Computed values

r2SCAN+U predicts that CoO₆Sr₂Tc (space group C2/m) has a largest local moment of 2.62 Bohr magnetons, a magnetization of 0.00 T and an energy of the lowest non-ferromagnetic order relative to the ferromagnetic state of -2 meV per magnetic atom.
r²SCAN gives O₄PtRh₂ (space group P4₂/mmc) a largest local moment of 0.58 Bohr magnetons, a magnetization of 0.34 T, a magnitude of the spin polarization at the Fermi level of 81 % and an energy of the lowest non-ferromagnetic order relative to the ferromagnetic state of 33 meV per magnetic atom.
r²SCAN predicts that NiPd₂V (space group P4/mmm) has a largest local moment of 1.63 Bohr magnetons, a magnetization of 0.00 T, a magnitude of the spin polarization at the Fermi level of 0.0 % and an energy of the lowest non-ferromagnetic order relative to the ferromagnetic state of -26 meV per magnetic atom.
r²SCAN predicts that Co₂InSe₄ (space group P-42m) has a largest local moment of 2.25 Bohr magnetons, a magnetization of 0.00 T, a magnitude of the spin polarization at the Fermi level of 0.0 % and an energy of the lowest non-ferromagnetic order relative to the ferromagnetic state of -174 meV per magnetic atom.
r2SCAN+U predicts that As₂CoO₆ (space group P-31m) has a largest local moment of 2.68 Bohr magnetons, a magnetization of 0.00 T and an energy of the lowest non-ferromagnetic order relative to the ferromagnetic state of -5 meV per magnetic atom. Measurements on it find an ordered moment of 2.66 μB (for Co, low-temperature neutron powder diffraction).
r2SCAN+U predicts that AlMoO₄ (space group Cmmm) has a largest local moment of 0.52 Bohr magnetons, a magnetization of 0.00 T and an energy of the lowest non-ferromagnetic order relative to the ferromagnetic state of -46 meV per magnetic atom.
r²SCAN gives CuPa2O6 (space group Cmce) a largest local moment of 0.67 Bohr magnetons, a magnetization of 0.00 T and an energy of the lowest non-ferromagnetic order relative to the ferromagnetic state of -1 meV per magnetic atom.
r²SCAN predicts that Fe₂LiMnO₄ (space group I-4m2) has a largest local moment of 3.98 Bohr magnetons, a magnetization of 0.00 T, a magnitude of the spin polarization at the Fermi level of 0.0 % and an energy of the lowest non-ferromagnetic order relative to the ferromagnetic state of -35.7 meV per magnetic atom.
r2SCAN+U gives AlBaFeO₄ (space group C2) a largest local moment of 3.67 Bohr magnetons, a magnetization of 0.00 T and an energy of the lowest non-ferromagnetic order relative to the ferromagnetic state of -239.8 meV per magnetic atom.
r²SCAN predicts that PbTh (space group P2₁3) has a largest local moment of 0.20 Bohr magnetons, a magnetization of 0.07 T, a magnitude of the spin polarization at the Fermi level of 3 % and an energy of the lowest non-ferromagnetic order relative to the ferromagnetic state of 9 meV per magnetic atom.
r²SCAN predicts that BiCuF₆ (space group P2₁/c) has a largest local moment of 1.17 Bohr magnetons, a magnetization of 0.00 T and an energy of the lowest non-ferromagnetic order relative to the ferromagnetic state of -48.8 meV per magnetic atom.
r2SCAN+U predicts that Cr₂FO₃ (space group Pmn2₁) (remark: the magnetic order is undecided) has a largest local moment of 2.26 Bohr magnetons, a magnetization of 0.97 T, a magnitude of the spin polarization at the Fermi level of 100 % and an energy of the lowest non-ferromagnetic order relative to the ferromagnetic state of 1 meV per magnetic atom.
r²SCAN predicts that CoTc2O8 (space group C2/c) has a largest local moment of 2.55 Bohr magnetons, a magnetization of 0.00 T and an energy of the lowest non-ferromagnetic order relative to the ferromagnetic state of -2 meV per magnetic atom.
r²SCAN predicts that epsilon-ferric oxyhydroxide has a largest local moment of 3.77 Bohr magnetons, a magnetization of 0.00 T and an energy of the lowest non-ferromagnetic order relative to the ferromagnetic state of -286 meV per magnetic atom. In experiments on FeO(OH) (Pnma), the ordered moment is 4.45 μB (powder, for Fe, neutron diffraction). In experiments on FeO(OH) (goethite, Pnma), the saturation magnetisation is 0.0025 T (weak moment from uncompensated spins at vacancies).
r²SCAN predicts that FeHgS₄Zn₂ (space group P-4m2) has a largest local moment of 3.24 Bohr magnetons, a magnetization of 0.00 T and an energy of the lowest non-ferromagnetic order relative to the ferromagnetic state of -120 meV per magnetic atom.
r²SCAN gives Na2MnCl6 (space group R-3) a largest local moment of 2.91 Bohr magnetons, a magnetization of 0.00 T and an energy of the lowest non-ferromagnetic order relative to the ferromagnetic state of 0.0 meV per magnetic atom.
r²SCAN predicts that sodium superoxide (space group Immm) has a largest local moment of 0.33 Bohr magnetons, a magnetization of 0.30 T and an energy of the lowest non-ferromagnetic order relative to the ferromagnetic state of 5 meV per magnetic atom.
PBE predicts that BaF₆Mn (space group R-3m) has a largest local moment of 2.38 Bohr magnetons, a magnetization of 0.00 T and an energy of the lowest non-ferromagnetic order relative to the ferromagnetic state of -1 meV per magnetic atom.
r²SCAN gives KCuAlF6 (space group P4mm) a largest local moment of 0.73 Bohr magnetons, a magnetization of 0.00 T and an energy of the lowest non-ferromagnetic order relative to the ferromagnetic state of -56 meV per magnetic atom.
r²SCAN gives B₄Mn₃Pd (space group Pmmn) a largest local moment of 2.45 Bohr magnetons, a magnetization of 1.13 T, a magnitude of the spin polarization at the Fermi level of 5 % and an energy of the lowest non-ferromagnetic order relative to the ferromagnetic state of 5 meV per magnetic atom.
r2SCAN+U gives Cd₂CoO₄ (space group Fd-3m) a largest local moment of 3.00 Bohr magnetons, a magnetization of 0.00 T and an energy of the lowest non-ferromagnetic order relative to the ferromagnetic state of -88 meV per magnetic atom.
r2SCAN+rVV10 predicts that Cl₂F₅Fe₂Rb (space group P2₁/m) has a largest local moment of 3.91 Bohr magnetons, a magnetization of 0.00 T and an energy of the lowest non-ferromagnetic order relative to the ferromagnetic state of -61 meV per magnetic atom.
r²SCAN predicts that KFe3GeO7 (space group P3) has a largest local moment of 3.85 Bohr magnetons, a magnetization of 0.37 T and an energy of the lowest non-ferromagnetic order relative to the ferromagnetic state of -291 meV per magnetic atom.
r²SCAN predicts that FeGe₁₀ (space group P-3m1) has a largest local moment of 2.03 Bohr magnetons, a magnetization of 0.00 T, a magnitude of the spin polarization at the Fermi level of 0.0 % and an energy of the lowest non-ferromagnetic order relative to the ferromagnetic state of -28.6 meV per magnetic atom.
r2SCAN+U gives Ag₂O₆RuV (space group R-3) a largest local moment of 1.35 Bohr magnetons, a magnetization of 0.00 T and an energy of the lowest non-ferromagnetic order relative to the ferromagnetic state of -101 meV per magnetic atom.
r2SCAN+U gives La₂Ni₂O₇Sr₂ (space group C2/m) a largest local moment of 1.52 Bohr magnetons, a magnetization of 0.00 T and an energy of the lowest non-ferromagnetic order relative to the ferromagnetic state of -104 meV per magnetic atom.
r2SCAN+U+rVV10 predicts that MnO₃V-I has a largest local moment of 4.06 Bohr magnetons, a magnetization of 0.00 T and an energy of the lowest non-ferromagnetic order relative to the ferromagnetic state of -6 meV per magnetic atom.
r²SCAN gives Mn₃Os (space group P1) a largest local moment of 3.84 Bohr magnetons, a magnetization of 0.13 T, a magnitude of the spin polarization at the Fermi level of 4 % and an energy of the lowest non-ferromagnetic order relative to the ferromagnetic state of -231 meV per magnetic atom.
r2SCAN+rVV10 gives Cl₇MnW (space group P1) a largest local moment of 4.30 Bohr magnetons, a magnetization of 0.00 T and an energy of the lowest non-ferromagnetic order relative to the ferromagnetic state of -7 meV per magnetic atom.
r²SCAN gives EuSO4 (space group Pnma) (remark: the magnetic order is undecided) a largest local moment of 6.80 Bohr magnetons, a magnetization of 1.06 T and an energy of the lowest non-ferromagnetic order relative to the ferromagnetic state of 0.0 meV per magnetic atom.
r²SCAN gives A15 AuTa₃ a largest local moment of 0.07 Bohr magnetons, a magnetization of 0.07 T, a magnitude of the spin polarization at the Fermi level of 2 % and an energy of the lowest non-ferromagnetic order relative to the ferromagnetic state of 1 meV per magnetic atom.
r2SCAN+U predicts that SrLaNiO4 (space group Cmmm) (remark: the magnetic order is undecided) has a largest local moment of 1.47 Bohr magnetons, a magnetization of 0.13 T and an energy of the lowest non-ferromagnetic order relative to the ferromagnetic state of 0.0 meV per magnetic atom.